First-principles data

With PET-OMat-S (machine-learned potential), we obtain for CrWO₄ (space group P4̄2₁m, No. 113) (remark: doubtful: it relaxed to a cell whose proportions differ from the given one's by over 8%) a shear modulus (Hill average) of 99.73 GPa, a Young's modulus (Hill average) of 257.6 GPa, a Poisson's ratio (Hill average) of 0.291, a longitudinal speed of sound in a polycrystal of 6.789 km/s, a transverse speed of sound in a polycrystal of 3.683 km/s and an elastic Debye temperature of 545.4 K. With PET-MAD-S 1.6+D3(BJ) (machine-learned potential), we obtain for Bi₂Sb₂SeTe₅ (space group Cm, No. 8) a shear modulus (Hill average) of 15.93 GPa and a Young's modulus (Hill average) of 40.29 GPa. With vdW-DF-cx, we obtain for rock-salt SnTe (space group Fm-3m) (remark: doubtful: the cell's symmetry or starting geometry may have kept it from a lower structure) a shear modulus (Hill average) of 27.22 GPa, a Young's modulus (Hill average) of 67.14 GPa, a Poisson's ratio (Hill average) of 0.233, a longitudinal speed of sound in a polycrystal of 3.512 km/s, a transverse speed of sound in a polycrystal of 2.071 km/s and an elastic Debye temperature of 214.7 K. Experimentally, SnTe (Fm-3m) has a shear modulus of 20.8 GPa (isotropic average of measured elastic constants), a Young's modulus of 51.2 GPa (ultrasonic pulse echo), a Poisson's ratio of 0.267 (isotropic average of measured elastic constants), a longitudinal speed of sound of 3005 m/s, or 3.005 km/s, a transverse speed of sound of 1750 m/s, or 1.75 km/s (ultrasonic pulse echo) and a Debye temperature of 150 K (rock salt, 300 K). With PET-OMat-S (machine-learned potential), we obtain for Cr₂Sc₆CN (space group Fm3̄m, No. 225) a shear modulus (Hill average) of 50.39 GPa, a Young's modulus (Hill average) of 129.9 GPa, an elastic constant C11 of 170.8 GPa, an elastic constant C12 of 68.62 GPa and an elastic constant C44 of 49.92 GPa. With PET-MAD-S 1.6+D3(BJ) (machine-learned potential), we obtain for pyrochlore AgTaO3 (space group Fd-3m) a shear modulus (Hill average) of 62.61 GPa, a Young's modulus (Hill average) of 161.6 GPa, an elastic constant C11 of 198.2 GPa, an elastic constant C12 of 94.06 GPa, an elastic constant C44 of 70.81 GPa and a Poisson's ratio (Hill average) of 0.291. Calculations on W3MoSe8 (space group P-6m2) with rVV10 yield a shear modulus (Hill average) of 33.10 GPa, a Young's modulus (Hill average) of 81.63 GPa, an elastic constant C11 of 172.3 GPa, an elastic constant C12 of 38.63 GPa and an elastic constant C13 of 14.04 GPa. Calculations on Zr₂PbSrO₆ (space group Amm2, No. 38) with MACE-MPA-0+D3(BJ) (machine-learned potential) yield a shear modulus (Hill average) of 62.12 GPa and a Young's modulus (Hill average) of 159.8 GPa. With SevenNet-l3i5 (machine-learned potential), we obtain for PbAlZr₃Hf₃ (space group R3̄, No. 148) a shear modulus (Hill average) of 23.36 GPa, a Young's modulus (Hill average) of 65.06 GPa, an elastic constant C11 of 130.9 GPa, an elastic constant C12 of 80.19 GPa, an elastic constant C13 of 91.32 GPa and an elastic constant C33 of 119.1 GPa.